{"formula": "ZnSnSi2O7", "sg": "C2/c", "case": "neutral Zn-on-Sn antisite, 44-atom cell", "xc": "HSE06", "computed maximum bandgap in the neighbourhood of the Fermi energy [eV]": 3.907, "computed gap between the highest occupied and lowest unoccupied levels [eV]": 0.626, "net spin magnetisation per cell [μ_B]": 2, "maximum local spin moment [μ_B]": 0.344}
{"formula": "RuCaO4", "sg": "I41/amd", "case": "iridium-on-ruthenium substitution, on 1 of 8 sublattice sites", "xc": "SOGGA", "net spin magnetisation per cell [μ_B]": 1, "maximum local spin moment [μ_B]": 0.975}
{"formula": "Pd4InSb3 (100)", "sg": "Imm2", "case": "slab thickness = 8.1 Å", "xc": "r2SCAN+rVV10", "surface energy [J/m²]": 1.15}
{"formula": "Nb4B2SnAs", "sg": "P-6m2", "xc": "MACE-MPA-0 (machine-learned potential)", "C44 [GPa]": 134.4, "Poisson's ratio from the Hill-averaged bulk and shear moduli": 0.270, "polycrystalline longitudinal sound velocity [km s⁻¹]": 6.494, "shear sound speed (polycrystalline) [km s⁻¹]": 3.644, "θ_D from elastic constants [K]": 483.4}
{"formula": "GaAuCa", "case": "thin (100)-oriented layer, about 8 Å thick, orientation given in the ordered crystal's axes, with barium in place of the outermost calcium", "xc": "OFR2", "density of states N(E) averaged over approximately E_F ± 0.2 eV [states/eV per atom]": 0.574}
{"formula": "CuAg4", "sg": "I4/mmm", "case": "zinc-on-silver substitution (next to 8 Ag and 4 Cu), on 1 of 20 sublattice sites", "xc": "HSE06", "density of states N(E) averaged over approximately E_F ± 0.4 eV [states/eV per atom]": 0.222}
{"formula": "Bi2SnHg (11-20)", "sg": "R-3m", "case": "slab thickness = 6.6 Å", "xc": "HSE06", "remark": "doubtful: it includes the strain energy of another functional's geometry", "surface energy [J/m²]": 0.34}
{"formula": "TiZr3Te8", "sg": "C2/m", "case": "neutral vacancy on the tellurium sublattice (site 4 of 4), 24-site supercell", "xc": "r2SCAN+D3(BJ)", "density of states N(E) averaged over approximately E_F ± 0.4 eV [states/eV per atom]": 0.464}
{"formula": "SnAgCsCl6 (11-20)", "sg": "P312", "case": "slab thickness = 10.2 Å", "xc": "r2SCAN", "E_vac − E_CBM [eV]": 4.74}
{"formula": "InZr4C2S", "sg": "P-6m2", "case": "neutral zirconium antisite on the indium site, 32-site supercell, all Δμ = 0 relative to the elemental phases", "xc": "PET-OMat-S (machine-learned potential)", "formation enthalpy [eV]": 1.30}
{"formula": "Sn2TiO4", "sg": "P42/mbc", "xc": "HISS", "computed maximum bandgap in the neighbourhood of the Fermi energy [eV]": 2.287, "computed gap between the highest occupied and lowest unoccupied levels [eV]": 2.287, "experiment": "band gap = 1.5 eV (powder, surface photovoltage spectroscopy)"}
{"formula": "BiSbAs2", "sg": "Pm", "xc": "PBEsol", "density of states N(E) averaged over approximately E_F ± 0.4 eV [states/eV per atom]": 0.178}
{"formula": "CuCo3LaC", "sg": "P6/mmm", "case": "nitrogen-on-carbon substitution, on 1 of 6 sublattice sites", "xc": "r2SCAN+SOC", "density of states N(E) averaged over approximately E_F ± 0.4 eV [states/eV per atom]": 0.691}
{"formula": "CaPtGa2", "sg": "Cmcm", "case": "(010) surface, 10.1 Å film", "xc": "PBEsol", "E_vac − E_F [eV]": 2.84}
{"formula": "HgEu (110)", "sg": "Pm-3m", "case": "slab thickness = 8.1 Å", "xc": "HSE06", "remark": "doubtful", "density of states N(E) averaged over approximately E_F ± 0.2 eV [states/eV per atom]": 0.701}
{"formula": "Mn2SeSO8", "sg": "Amm2", "xc": "r2SCAN", "total magnetic moment per atom [μ_B/atom]": 0.83}
{"formula": "In3S4", "sg": "I41/amd", "case": "Bi substituting for In (4-fold site), 1 in 12", "xc": "r2SCAN+rVV10", "density of states N(E) averaged over approximately E_F ± 0.4 eV [states/eV per atom]": 0.291}
{"formula": "Pb4SnSSe4", "sg": "C2/m", "xc": "HSE06", "computed VBM–CBM gap [eV]": 0.54}
{"formula": "NiAs-type ScTe", "case": "antimony-on-scandium substitution, on 1 of 18 sublattice sites", "xc": "PBEsol", "remark": "doubtful", "substitutional energy [eV]": 3.63}
{"formula": "ScPdGe", "sg": "P31m", "case": "As substituting for Ge (next to 6 Pd and 3 Sc), 1 in 9", "xc": "r2SCAN", "substitutional energy [eV]": -0.32}
{"formula": "Mo4NbTi (010)", "sg": "Cmmm", "case": "slab thickness = 14.3 Å", "xc": "LDA", "remark": "doubtful", "density of states N(E) averaged over approximately E_F ± 0.2 eV [states/eV per atom]": 1.190}
{"formula": "LaPTe (010)", "sg": "Pnma", "case": "slab thickness = 8.0 Å", "xc": "HSE06", "computed VBM–CBM gap [eV]": 0.41}
{"formula": "GaNiSc", "sg": "Imma", "xc": "r2SCAN+rVV10", "density of states N(E) averaged over approximately E_F ± 0.4 eV [states/eV per atom]": 0.632}
{"formula": "InZn2La2", "sg": "P4/mbm", "xc": "AM05", "remark": "doubtful: it includes the strain energy of another functional's geometry", "E_form [eV per atom]": -0.35}